When niobium carbide in P6$_{3}$/mmc is calculated with AM05 (remark: doubtful), the avg. Fermi velocity v$_{F}$ is 4.336 10⁵ m/s.
We ran DFT (PBEsol) on Bh CoPt in P-6m2 and found that its lowest zone-center optical phonon frequency (negative if imaginary) is 143.7 1/cm.
When CrTiCN in Cm (+3.6% uniaxial strain along [010]) is calculated with LAK, the average volume per atom is 10 Å3/atom.
When Sb$_{6}$SeTe$_{8}$ in Cm is calculated with PET-OMat-S+D3(BJ) (machine-learned potential) (remark: without LO-TO splitting), the highest optical phonon frequency at Γ is 163 1/cm.
We ran GFN1-xTB (tight binding) on GaAl2As3 in Imm2 (at 4.5 GPa) and found that its average volume per atom is 21 Å3/atom.
We ran r2SCAN meta-GGA on AlB5P6 in Cm (-1.6% uniaxial strain along [100]) and found that its calculated band gap is 1.0 eV.
When CuBiPCl in P3m1 is calculated with r2SCAN+D3(BJ), the average volume per atom is 21 Å3/atom.
We ran rev-vdW-DF2 on NbTiS$_{3}$Se in P3m1 and found that its calculated band gap is 0.0 eV.
We ran DFT (PBE) on BaCaYBiO$_{6}$ in F$\bar{4}$3m (remark: doubtful) and found that its hole conductivity effective mass (directional harmonic mean) is 1.349 m0.
We ran DFT (PBEsol) on Ge$_{2}$Si$_{2}$C in R3m (-1% biaxial strain in the (0001) plane) and found that its length of lattice vector a is 3.561 angstrom, its lattice parameter c is 45.49 angstrom, its density is 4.257 g cm⁻³, its average nearest-neighbor distance is 2.110 angstrom, its minimum first-shell distance around Si is 1.900 angstrom and its maximum first-shell bond length around silicon is 2.340 angstrom.
We ran MACE-MPA-0 (machine-learned potential) on Sr$_{2}$TiPbO$_{6}$ in P4/mmm and found that its average volume per atom is 14 Å3/atom.
We ran PET-OMAD-S (machine-learned potential) on cadmium osmate in Fd$\bar{3}$m (-3% uniaxial strain along [111], other dimensions held) and found that its energy difference ΔE with respect to the unstrained lattice is 10.67 meV/atom and its applied uniaxial stress (σ > 0 for tension) is -9.519 GPa.
We ran DFT (PBE) on TaSnO$_{4}$ in Cmmm (at 3 GPa) and found that its average volume per atom is 13 Å3/atom.
When Nb2O5 in Pmmn is calculated with DFT-LDA (remark: doubtful: it includes the strain energy of another functional's geometry), the formation enthalpy is -3.0 eV/atom. In experiments on Nb2O5 (phase not stated), the formation enthalpy is -455.2 kcal/mol (298 K, combustion calorimetry).
When a 2D sheet of titanium diselenide is calculated with revPBE, the mean density of states in a window of roughly ±0.2 eV centred on E$_{F}$ is 0.236 states/eV per atom.
When B₄ErFe₃O₁₂ in R32 is calculated with PBE+U, the average volume per atom is 10 Å3/atom. Experiment gives it a volume of 10.03 Å³/atom (296 K, diffraction).